Simulation summary

MnNbP2 [No. 164], at 1.5 GPa by GGA-PBE → density of states within about 0.2 eV of the Fermi energy 0.570 states/eV per atom, mean Fermi velocity ⟨v_F⟩ 3.092 10⁵ m/s, spin polarisation in the vicinity of the Fermi level -10.56 %, largest local spin magnetic moment μ_spin 2.004 μ_B
Ag2BiPO6 [No. 146], uniaxial strain ε = +2.4% along [0001] by LDA (remark: doubtful) → density of states within about 0.2 eV of the Fermi energy 0.168 states/eV per atom
CrWN2 [No. 164] by revTPSS (remark: doubtful) → density of states within about 0.2 eV of the Fermi energy 0.643 states/eV per atom, mean Fermi velocity ⟨v_F⟩ 4.567 10⁵ m/s
hcp Co by r²SCAN → density of states within about 0.2 eV of the Fermi energy 0.746 states/eV per atom, mean Fermi velocity ⟨v_F⟩ 4.120 10⁵ m/s, spin polarisation in the vicinity of the Fermi level -68.82 %, largest local spin magnetic moment μ_spin 1.911 μ_B; vs observed: ordered moment = 1.71 μB (powder, for Co)
SnSi2 [P6/mmm] by GGA-PBEsol → density of states within about 0.2 eV of the Fermi energy 0.527 states/eV per atom, mean Fermi velocity ⟨v_F⟩ 11.79 10⁵ m/s, total energy with respect to the P3m1 structure 203.1 meV atom⁻¹
ordered PtS0.5Se1.5 [No. 8] by optB88-vdW → density of states within about 0.2 eV of the Fermi energy 0.195 states/eV per atom
L12 LuAl3 [No. 221], (001) biaxial strain, ε = +1% by r²SCAN → density of states within about 0.2 eV of the Fermi energy 0.319 states/eV per atom, strain energy E_s 2.159 meV atom⁻¹, ⟨σ_∥⟩ (tension positive) 1.845 GPa
PdNi2 [No. 71], uniaxial strain ε = +1.5% along [001] by GGA-PBE → density of states within about 0.2 eV of the Fermi energy 1.704 states/eV per atom, mean Fermi velocity ⟨v_F⟩ 2.294 10⁵ m/s, spin polarisation in the vicinity of the Fermi level -82.53 %, largest local spin magnetic moment μ_spin 0.808 μ_B, strain energy E_s 1.099 meV atom⁻¹
Co2NiSi6 [No. 139], +2% strain along [110], no Poisson relaxation by WC → density of states within about 0.2 eV of the Fermi energy 0.263 states/eV per atom
NbMoCo6 [No. 187] by vdW-DF2 → density of states within about 0.2 eV of the Fermi energy 1.002 states/eV per atom
Pt3NiGeSi3 [No. 6], (001) biaxial strain, ε = -1.6% by r²SCAN → density of states within about 0.2 eV of the Fermi energy 0.294 states/eV per atom
ZrTiSi2 [Pmmm] by r²SCAN → density of states within about 0.2 eV of the Fermi energy 0.458 states/eV per atom, mean Fermi velocity ⟨v_F⟩ 4.953 10⁵ m/s
WC-type MoN [No. 187] by LDA+SOC → density of states within about 0.2 eV of the Fermi energy 0.567 states/eV per atom, mean Fermi velocity ⟨v_F⟩ 5.987 10⁵ m/s
VWSe4 [No. 187] by PBE+D3(BJ) → density of states within about 0.2 eV of the Fermi energy 0.275 states/eV per atom, spin polarisation in the vicinity of the Fermi level -34.35 %, largest local spin magnetic moment μ_spin 0.842 μ_B
NiTe, two-dimensional crystal by r²SCAN → density of states within about 0.2 eV of the Fermi energy 0.830 states/eV per atom
Te [No. 221] by rSCAN → density of states within about 0.2 eV of the Fermi energy 0.561 states/eV per atom, mean Fermi velocity ⟨v_F⟩ 15.67 10⁵ m/s